Computed values

Formula  Symmetry  System  expt.  Method  Remark  Result
rhombohedral AlIn4As4Sb  R3m  -  -  N12  -  calculated bandgap 0.0 eV
triclinic SrBa3N4Cl2  P1  -  -  DFT (PBEsol)  -  volume 22 Å3/atom
tetragonal CdAg2GeS4  I-4  (001) plane strained biaxially by +0.75%  -  DFT (r2SCAN)  -  volume 23 Å3/atom
rhombohedral WBa3O6  R-3  -  -  DFT (r2SCAN)  -  electron effective mass 1.02 m0
cubic AlLiK2H6  Fm-3m  under 3 GPa pressure  -  GW (G₀W₀@PBE)  -  calculated bandgap 4.8 eV
triclinic BaBO3  P1  under 4.5 GPa pressure  -  DFT (PBEsol)  -  lowest ω_opt(Γ) (< 0 if imaginary) 71.17 cm^-1; direction-averaged optical dielectric constant 3.236; orientationally averaged refractive index in the long-wavelength limit 1.799
K2NaLiCu4Se4  C2/m  -  -  rMS-RPBEl  doubtful: it includes the strain energy of another functional's geometry  mixing energy relative to KNaCu2Se2 and KLiCu2Se2 in the P-3m1 structure 13.39 meV per atom
orthorhombic Pb2Ge3  Imma  fixed Sn2Ge3 cell  -  DFT (r2SCAN)  -  average DOS within approximately ±0.2 eV of the Fermi level 0.155 states/eV per atom
orthorhombic ordered In0.5Al0.5P  Pmn2_1  -  In0.5Al0.5P (zincblende random alloy, F-43m): smallest direct gap = 2.6 eV (film, low-temperature optical absorption)  DFT (r2SCAN)  -  calculated bandgap 1.9 eV
triclinic AlGaMgSeS2Te  P1  -  -  r²SCAN+SOC  -  volume 26 Å3/atom
trigonal TlPbCsCl6  P312  -  -  PBEsol+D3(BJ)  doubtful: it includes the strain energy of another functional's geometry  formation energy from the elements -1.3 eV per atom
triclinic SnIrSe4  P-1  -  -  optPBE-vdW  -  volume 25 Å3/atom
cubic Mo3P  Pm-3n  -  Mo3P (I-42m): density = 9.087 g/cm³ (X-ray)  DFT (r2SCAN)  -  density 9.279 g cm⁻³; average distance from each atom to its closest neighbor 2.497 Å; lattice constant a 4.850 Å; average of the 14 shortest interatomic distances from the Mo site 2.818 Å
monoclinic GaAlSc6Si4  C2/m  under biaxial strain of +1.6% in the (001) plane, other dimensions fixed  -  hybrid DFT (HSE06)  -  calculated bandgap 0.0 eV
tetragonal PbSrP  P4/nmm  -  -  DFT (r2SCAN)  -  volume 30 Å3/atom
tetragonal ordered In0.4Ga0.6N  I-4m2  -  In0.4Ga0.6N (alloy, P63mc): band gap = 2.05 eV (film, optical transmission)  r²SCAN0  -  calculated bandgap 2.5 eV
monoclinic Pt2S2SeTe  Pm  -  -  DFT-LDA  doubtful: it includes the strain energy of another functional's geometry  formation energy from the elements -0.4 eV per atom
orthorhombic Au2RbPTe4  I222  -  -  r²SCAN-L  -  formation energy from the elements -0.3 eV per atom
GaTaO4  Cmmm  +1% uniaxial strain along [100]  -  PET-MAD-S 1.6 (machine-learned potential)  -  volume 11 Å3/atom
monoclinic SrCs2Ge2Se2S2  C2/m  -  -  DFT (PBEsol)  -  lowest ω_opt(Γ) (< 0 if imaginary) 33.64 cm^-1
orthorhombic B3AlP3As  Amm2  under 1.5 GPa pressure  -  hybrid DFT (HSE06)  -  calculated bandgap 0.4 eV
trigonal TiHf2S6  P-3m1  (0001) plane strained biaxially by +2%  -  rVV10  without LO-TO splitting  highest optical phonon frequency at Γ 319 cm^-1
tetragonal Pd3Cu  I4/mmm  -  -  DFT (r2SCAN)  -  average DOS within approximately ±0.2 eV of the Fermi level 1.274 states/eV per atom; average v_F 2.566 10⁵ m/s
tetragonal Sn4S5  I4/m  -  -  HSEsol  -  calculated bandgap 0.0 eV
zinc-blende HgTe  -  +2% uniaxial deformation along [111]  HgTe (zinc blende, F-43m): highest zone-centre phonon = 116 cm⁻¹ (film, 1.5 K, resonant Raman scattering)  PET-OMAD-S+D3(BJ) (machine-learned potential)  without LO-TO splitting  highest optical phonon frequency at Γ 120 cm^-1
AlSe  R-3m  -  -  rVV10  without LO-TO splitting  highest optical phonon frequency at Γ 442 cm^-1
Sc3Ir2Cu  P4/mmm  -  -  hybrid DFT (HSE06)  without LO-TO splitting  highest optical phonon frequency at Γ 340 cm^-1
L12 CrPt3  Pm-3m  -  -  AM05  without LO-TO splitting  highest optical phonon frequency at Γ 209 cm^-1
cubic NbAlBa2O6  Fm-3m  -  -  r²SCAN+rVV10  -  volume 13 Å3/atom
tetragonal BeCaSe2  I-42d  -  -  DFT (r2SCAN)  -  formation energy from the elements -1.4 eV per atom
hexagonal La2Cu2GeAl  P-6m2  -  -  HSEsol  -  average DOS within approximately ±0.2 eV of the Fermi level 0.403 states/eV per atom
tetragonal ZnCu2Au  P4/mmm  -  -  hybrid DFT (HSE06)  -  bulk elastic modulus 127 GPa